compound  symmetry  case  experimental value  theory  remark  result
SnGaNi2Mn5  P3m1  -  -  r2SCAN  the magnetic order is undecided  net magnetic moment μ 0.00 μB per atom
cubic perovskite TlMnCl3  Pm-3m  -  -  r²SCAN+U  -  heat of formation -1.47 eV/atom
ZnNiMn  P4mm  -  -  PBE  -  theoretical density 7.79 g/cm³; energy relative to competing phases 97 meV/atom; atomisation energy per atom 3.33 eV/atom; D(EF) 0.60 per eV per atom
Mn2SrAs2  P-3m1  -  -  r2SCAN  -  volume per atom 23.2 Å3/atom
Li2CsCl3  Immm  -  -  r2SCAN  -  theoretical density 2.88 g/cm³; energy relative to competing phases 11 meV/atom; atomisation energy per atom 3.42 eV/atom
rock-salt MnO  Fm-3m  -  density 5.37 g/cm³ (cubic, 298 K)  r²SCAN+U  -  theoretical density 5.38 g/cm³; energy relative to competing phases -104 meV/atom
Fe2RaAsP  I4mm  transition: Néel  -  PBE  -  ΔE (magnetically ordered → spin-disordered) 69 meV per spin; proportion of spin magnitude preserved under magnetic disorder 93 %; pressure change on spin disordering -0.5 GPa
Fe2LiNaO4  I-4  -  -  r²SCAN+U  -  net magnetic moment μ 0.00 μB per atom
Co3Al  Fm-3m  transition: Curie  -  PBE linear response, mean field  -  mean-field Curie temperature from linear-response theory 1323 K
Mo2Ag6O7IF3  P3m1  -  -  DD-r²SCANH with spin-orbit coupling  -  DD-r²SCANH direct–fundamental gap difference Eg,dir − Eg 0.40 eV
orthorhombic HfSrO3  Pnma  -  formation enthalpy -1784 kJ/mol (298 K, Kubaschewski's thermochemical tables)  r2SCAN  -  heat of formation -3.65 eV/atom
TiFe  Pm-3m  -  formation enthalpy -45 kJ/mol (at 298 K, by solution calorimetry)  the RPA on formation and cohesion (on r²SCAN's orbitals)  from hcp Ti  formation energy in the random phase approximation -0.36 eV/atom